First-principles data

Crystal; Symmetry; System; Theory; Remark; Result; observed
Mn₃O₄; Fdd2, No. 43; -2.4% uniaxial strain along [001], other dimensions held; GGA-PBEsol; doubtful: differences from other cells or methods may come from unequal k-meshes, smearings or other settings; largest local magnetic moment (spin contribution) 3.514 Bohr magnetons; unstrained Mn3O4 (hausmannite, I41/amd): ordered moment 3.17 μB (for Mn, 29 K, octahedral B' site)
TiSi2O6; C222; -2.4% uniaxial strain along [010], other dimensions held; GGA-PBE; -; "strain energy 4.398 meV/atom; longitudinal stress in uniaxial tension (+) or compression (−) -3.316 GPa"; -
MgGa2GeN4; I-4; +0.75% biaxial strain in the (001) plane; GGA-PBEsol; -; strain perpendicular to the (001) plane -0.827 %; -
O₉Pb₃SnTi₂; P4mm, No. 99; -0.75% biaxial strain in the (001) plane; GGA-PBEsol; -; "lattice constant a 3.913 Å; c 12.71 Å; ρ 8.360 g/cm3; nearest-neighbor distance averaged over all atoms 2.040 Å; shortest bond length from Sn to its first coordination sphere 1.979 Å; maximum distance from Sn to its first-shell neighbors 2.026 Å"; -
Se₄SnTi; -; 2D form; HSE06; doubtful: this k-mesh is coarse for a metal; workfunction 5.77 eV; -
CdNiPt₂; C2/m, No. 12; -; LDA; -; E_form -0.12 eV/atom; -
AuTe₂Tl; I4̄m2, No. 119; -; revPBE; -; "electronic DOS in a window of about ±0.2 eV centered on the Fermi energy 0.498 states/eV per atom; mean magnitude of the group velocity on the Fermi surface 6.455 10⁵ m/s"; -
ordered Al₀.₅In₀.₅N; R3̄m, No. 166; -; GGA-PBE; -; "G_Hill 122.8 GPa; isotropic Young's modulus in the Voigt–Reuss–Hill (VRH) scheme 305.5 GPa; elastic stiffness coefficient c11 380.7 GPa; elastic stiffness coefficient c12 127.9 GPa; elastic stiffness coefficient c13 81.37 GPa"; -
AgH₂KO₂; Pma2, No. 28; -; GGA-PBEsol; -; calculated band-gap energy 1.19 eV; -
BiNaS₂; I4₁/amd, No. 141; +2% biaxial strain in the (001) plane; GGA-PBEsol; -; "lattice constant a 5.734 Å; c 11.53 Å; ρ 5.189 g/cm3; nearest-neighbor distance averaged over all atoms 2.807 Å; shortest bond length from Bi to its first coordination sphere 2.787 Å; maximum distance from Bi to its first-shell neighbors 2.868 Å"; -
defect chalcopyrite HgAl2Se4; I-4; +3% biaxial strain in the (110) plane; MACE-MPA-0 (machine-learned potential); -; average volume per atom 28.1 Å³ per atom; unstrained HgAl2Se4 (I-4): volume 24.99 Å³/atom (diffraction)
InN₄ScY₂; R3m, No. 160; +2.4% biaxial strain in the (11-20) plane, other dimensions held; PET-MAD-S 1.6+D3(BJ) (machine-learned potential); -; "strain energy 19.26 meV/atom; ⟨σ_∥⟩ (tension positive) 9.265 GPa"; -
BaO₆SrZr₂; P4/mmm, No. 123; -; HSE06@PBE; -; calculated direct gap E_g,dir 5.172 eV; -
Mg₂O₆SiSn; R3, No. 146; -; r²SCAN; -; lowest Γ-point phonon frequency excluding acoustic modes (imaginary reported as negative) 203.4 cm^-1; -
Al₂InO₆Sc; R3, No. 146; +1% biaxial strain in the (10-10) plane; SevenNet-0 (machine-learned potential); -; "strain energy 1.782 meV/atom; ⟨σ_∥⟩ (tension positive) 2.748 GPa"; -
CaHfNi₁₀; P6/mmm, No. 191; -; vdW-DF2; doubtful: it includes the strain energy of another functional's geometry; E_form -0.16 eV/atom; -